compound	symmetry	case	method	remark	result	experiment
indium sulfide (In2S3)	C2/m	-	r2SCAN	-	atomic volume 23.9 Å³ per atom	In2S3 (R-3c): volume = 21.83 Å³/atom (diffraction)
Y2MgO2Br4	P21/m	-	r2SCAN	-	ΔEf -2.70 eV atom⁻¹	-
Rb2PdF4	P4/mmm	-	r2SCAN	-	ΔEf -2.38 eV atom⁻¹	-
LiGdCuI5	Cc	-	r2SCAN	the magnetic order is undecided	site magnetic moment (max.) 7.00 Bohr magnetons; spontaneous magnetization 0.28 T; energy by which FM order is favored over the best competing order 0.0 meV per magnetic atom	-
Li3Mn2SnP	P4mm	-	r2SCAN	-	magnetic moment per atom 0.00 μB per atom	-
LuZnSi	I-4m2	-	r2SCAN	-	ΔEf -0.58 eV atom⁻¹	-
GdIrB4	Cmmm	-	r2SCAN	-	site magnetic moment (max.) 6.93 Bohr magnetons; spontaneous magnetization 0.00 T; unsigned degree of spin polarisation at EF 0.0 %; energy by which FM order is favored over the best competing order -6 meV per magnetic atom	-
LiMg2Ag	Fm-3m	-	PBE	-	atomic volume 18.7 Å³ per atom	-
Yb3Mg3GaAl2	P-62m	-	r2SCAN	-	mass density 5.56 g/cm³; crystal binding energy relative to isolated atoms 2.67 eV atom⁻¹; DOS at EF 1.089 per eV per atom	-
Cs2GeF6	P-3m1	-	HSE06	-	computed energy band gap 8.54 eV	-
europium orthosilicate (Eu2SiO4)	C2221	-	r2SCAN	-	mass density 6.47 g/cm³; crystal binding energy relative to isolated atoms 6.09 eV atom⁻¹	Eu2SiO4 (monoclinic, P21/c): density = 6.67 g/cm³ (single crystal, 293 K)
spinel cadmium aluminate	-	-	r²SCAN+rVV10	-	mass density 5.24 g/cm³; energy relative to competing phases 37 meV/atom; crystal binding energy relative to isolated atoms 5.63 eV atom⁻¹	-
RbAgHgTe2	P2/m	-	HSEsol	-	computed energy band gap 0.74 eV	-
UIrGe	Pnma	-	PBE	-	magnetic moment per atom 0.00 μB per atom	-
CaBi2Cl2	R-3m	-	HSE06	-	computed minimum vertical gap between the valence and conduction bands 1.01 eV	-
Zn2PN3	Imm2	-	r2SCAN	-	mass density 5.42 g/cm³; energy relative to competing phases 89 meV/atom; crystal binding energy relative to isolated atoms 3.91 eV atom⁻¹	-
MnSbO4	I41md	-	r²SCAN+U	-	ΔEf -1.82 eV atom⁻¹	-
RbCaAgTe2	I-4m2	-	HSEsol	-	atomic volume 34.6 Å³ per atom	-
KHgScTe3	R3m	-	HSE06	-	computed minimum vertical gap between the valence and conduction bands 1.53 eV	-
aluminum orthoborate (AlBO3)	R-3	-	r2SCAN	-	magnetic moment per atom 0.00 μB per atom	-
simple cubic arsenic	-	-	r²SCAN+rVV10	-	ΔEf 0.13 eV atom⁻¹	As (γ, yellow, cubic): formation enthalpy = 3.5 kcal/mol (298 K, relative to gray alpha As)
CuCo3Se4	I-42m	double counting: fixed, kelvin: 600	PBEsol+DMFT at 600 K with a fixed double counting, paramagnetic	-	Eg (DMFT, paramagnetic) 0.0 eV; m*/m_DFT from DMFT 2.9; linear specific-heat coefficient γ (DMFT, per f.u.) 67.8 mJ/(mol K²); maximum persistent local moment μ_loc (one Cartesian component, paramagnetic DMFT) 1.3 Bohr magnetons; largest single-axis instantaneous local moment from dynamical mean-field theory 1.89 Bohr magnetons	-
K3SiF7	R-3	-	PBE	-	ΔEf -3.05 eV atom⁻¹	-
AgCd2GaS4	Pmn21	-	r2SCAN	-	mass density 4.69 g/cm³; energy relative to competing phases -1 meV/atom; crystal binding energy relative to isolated atoms 3.18 eV atom⁻¹	density = 4.726 g/cm³ (orthorhombic, X-ray density)
FeO2	P2/c	-	r2SCAN	-	mass density 5.25 g/cm³; energy relative to competing phases 34 meV/atom; crystal binding energy relative to isolated atoms 4.83 eV atom⁻¹; DOS at EF 0.07 per eV per atom	-
LuMgAl	Imma	-	r2SCAN	-	Fermi-level density of states normalized to its average on the fuller side 1.09; average electronic DOS on the fuller side of EF 0.58 per eV per atom	-
orthorhombic copper germanium selenide	Imm2	-	HSE06	-	ΔEf -0.35 eV atom⁻¹	formation enthalpy = -173.9 kJ/mol, or -0.3004 eV/atom (298 K, EMF)
Fe5Al4	I4/mmm	-	r2SCAN	-	atomic volume 12.9 Å³ per atom	-
Cs2MnVF6	Pmma	-	r²SCAN+U	-	mass density 4.30 g/cm³; energy relative to competing phases 45 meV/atom	-
ZrTiN2Cl2	P21/m	-	r2SCAN	-	optical dielectric constant calculated with r2SCAN 5.87	-
NiBi2	C2/m	-	r²SCAN+rVV10	-	mass density 10.98 g/cm³; energy relative to competing phases 46 meV/atom; crystal binding energy relative to isolated atoms 3.29 eV atom⁻¹; DOS at EF 0.59 per eV per atom	-
BeCrBO4	C2/m	-	PBE	-	site magnetic moment (max.) 2.42 Bohr magnetons; spontaneous magnetization 0.00 T; energy by which FM order is favored over the best competing order -5 meV per magnetic atom	-